First-principles data

formula	symmetry	system	lab value	functional	remark	result
calcite-type ScBO3	-	-	refractive index = 1.872 (calcite type, in the basal plane)	GGA-PBEsol	-	lowest optical phonon at the zone centre (negative if imaginary) 175.2 cm⁻¹; mean electronic relative permittivity 3.954; long-wavelength refractive index (mean over directions) 1.988; birefringence (extraordinary less ordinary index) -0.096
trigonal ordered Ga0.625Sc0.375N	P3m1	-	-	r2SCAN meta-GGA	-	formation energy -1.05 eV per atom
alpha-SnSe	Pnma	applied [001]–[100] shear of +2.4%	-	rVV10	without LO-TO splitting	highest zone-center phonon frequency 173 cm⁻¹
tetragonal GaBSb2	P-4m2	-	-	GGA-PBEsol	-	elastic constant C44 54.97 GPa; Poisson's ratio (Hill average) 0.243; Vickers hardness (empirical estimate) 6.740 GPa; longitudinal speed of sound in a polycrystal 4.726 km/s; transverse speed of sound in a polycrystal 2.754 km/s; elastic Debye temperature 320.5 K
GaAlNP	Pm	+6.75% shear strain between [010] and [100]	-	GGA-PBEsol	-	mean distance to the nearest neighbour 2.036 Å; shortest distance from N to its first shell of neighbours 1.885 Å; longest distance from N to its first shell of neighbours 2.163 Å
Ag	Fm-3m	-	shear modulus = 27 GPa (approximate), Young's modulus = 80 GPa (bulk), C11 = 124 GPa (fcc, 298 K), C12 = 93.67 GPa (300 K, adiabatic)	GGA-PBEsol	-	density of states within about 0.2 eV of the Fermi level 0.263 states/eV per atom; mean Fermi velocity 14.21 10⁵ m/s; shear modulus (Hill average) 35.14 GPa; Young's modulus (Hill average) 95.95 GPa; elastic constant C11 143.4 GPa; elastic constant C12 106.1 GPa
rhombohedral Nb3Mn3Al2	R3m	-	-	PET-OMat-S (machine-learned potential)	-	lowest optical phonon at the zone centre (negative if imaginary) 116.9 cm⁻¹
Ti3Si3N8	P-6	-	-	MACE-MPA-0 (machine-learned potential)	-	shear modulus (Hill average) 42.50 GPa; Young's modulus (Hill average) 114.3 GPa; elastic constant C11 164.8 GPa; elastic constant C12 105.6 GPa; elastic constant C13 76.23 GPa; elastic constant C33 266.8 GPa
B1 BaSe	-	-	band gap = 3.7 eV	GW (G0W0 from LDA)	-	calculated band gap 2.97 eV
orthorhombic ZnIn2Se4	Aem2	-	ZnIn2Se4 (defect chalcopyrite, I-4): band gap = 1.82 eV (298 K)	SCAN	-	calculated band gap 1.32 eV
trigonal VSe2	P-3m1	-	-	PBE+D3(BJ)	not the ground state	spin polarisation near the Fermi level -2.57 %; largest spin moment on one atom 0.517 μB
tetragonal RbLaTa2O7	P4/mmm	+3% equibiaxial strain in (110)	-	r2SCAN meta-GGA	-	energy relative to the unstrained cell 12.41 meV/atom; mean in-plane stress, positive in tension 4.342 GPa
cubic KSbP2	Fd-3m	-	-	GGA-PBEsol	-	formation energy 0.67 eV per atom
orthorhombic ordered SnS0.5Se0.5	Pmm2	-1.5% uniaxial strain parallel to [001]	-	GGA-PBE	-	longest distance from Sn to its first shell of neighbours 3.207 Å; mean transverse strain 0.371 %
TiPtSe4	P2/m	-	-	rVV10	-	lattice constant a 5.858 Å; lattice constant b 3.715 Å; lattice constant c 6.235 Å; density 6.841 g/cm³; mean distance to the nearest neighbour 2.583 Å; β of the conventional cell 91.15 °
Sn2SO	-	2D slab, strained +1% along both in-plane axes	-	SCAN	-	calculated band gap 1.85 eV